Simulation summary

Cs4Cl3Br [Pmmm]
functional: DFT (LDA)
volume: 33 Å³/atom

NbSiC$_2$ [No. 160]
functional: DFT-PBEsol
lattice constant a: 3.185 Å
lattice constant c: 16.57 Å
density: 4.963 g/cm³
mean distance to the nearest neighbour: 1.954 Å
shortest distance from Nb to its first shell of neighbours: 2.040 Å
longest distance from Nb to its first shell of neighbours: 2.157 Å

rock-salt SnSe
functional: PET-MAD-S 1.6 (machine-learned potential)
volume: 27 Å³/atom
lab value: volume = 27.27 Å³/atom (diffraction)

AlBN2 [P-6m2]
functional: DFT (LDA)
remark: doubtful: it relaxed to a cell whose proportions differ from the given one's by over 8%
volume: 10 Å³/atom